Computed values

Within GGA-PBEsol, NbCu (P63/mmc, no. 194) is found to have a shear modulus (Hill average) of 35.59 GPa, a Young's modulus (Hill average) of 99.70 GPa, an elastic constant C11 of 196.8 GPa, an elastic constant C12 of 168.2 GPa, an elastic constant C13 of 133.7 GPa and an elastic constant C33 of 240.1 GPa.
Within GGA-PBEsol, rock-salt cadmium(II) oxide (-0.75% isotropic strain within the (111) plane) is found to have a volume of 12.8 Å³/atom. Measurements on unstrained CdO (Fm-3m) find a volume of 12.95 Å³/atom (diffraction).
AlBP2 (P3m1) (+0.5% biaxial strain in the (11-20) plane) was studied in HSE06@PBE, where its calculated band gap equals 1.03 eV.
Within HSE06@PBE, B2NP (P-4m2, no. 115) is found to have a calculated smallest direct gap of 1.371 eV.